DFT results

HSEsol predicts that orthorhombic Cs$_{2}$AgIBr$_{2}$ [Pnma, #62] has a computed E$_{g}$^dir of 3.84 eV, a computed electronic band gap E$_{g}$ with SOC included of 3.66 eV, a crystal density of 4.51 g/cm³ and an E$_{compound}$ − E$_{competing}$ phases of -6 meV/atom. In experiments on it, the band gap is 3.53 eV (powder, UV-vis absorption).
r²SCAN predicts that tetragonal LiPt$_{2}$Zn [I4/mmm, #139] has a crystal density of 14.08 g/cm³, an E$_{compound}$ − E$_{competing}$ phases of 12 meV/atom, a cohesion energy of 4.23 eV/atom and an electronic density of states at the Fermi level N(E$_{F}$) of 0.27 per eV per atom.
r²SCAN gives orthorhombic CuAlS$_{2}$ (copper aluminium disulphide) [Pmc2$_{1}$, #26] a magnetic moment of 0.00 μB per atom.
r2SCAN+U gives orthorhombic Pb$_{2}$FeF$_{6}$ [Cmce, #64] a largest atom-resolved magnetic moment of 3.42 μB, a saturation magnetisation μ_0M_s of 0.00 T and an E(lowest non-FM order) − E(FM) of -15 meV per magnetic atom.
r2SCAN+rVV10 predicts that trigonal Zn$_{2}$P$_{2}$Se$_{6}$ (zinc phosphorus triselenide) [P-31m, #162] has a crystal density of 4.84 g/cm³, an E$_{compound}$ − E$_{competing}$ phases of -12 meV/atom and a cohesion energy of 3.05 eV/atom.
HSE06+D3 gives monoclinic MgPtO$_{2}$(OH)$_{2}$ [Pm, #6] a computed E$_{g}$^dir of 4.01 eV, a crystal density of 7.19 g/cm³ and an E$_{compound}$ − E$_{competing}$ phases of -16 meV/atom.
r2SCAN+U predicts that rhombohedral Ca$_{2}$FeSbO$_{6}$ [R3, #146] has a largest atom-resolved magnetic moment of 4.01 μB, a saturation magnetisation μ_0M_s of 0.00 T and an E(lowest non-FM order) − E(FM) of -27.1 meV per magnetic atom.
r²SCAN gives monoclinic NiRuSe$_{4}$ [P2$_{1}$/c, #14] a volume of 18.0 A^3/atom.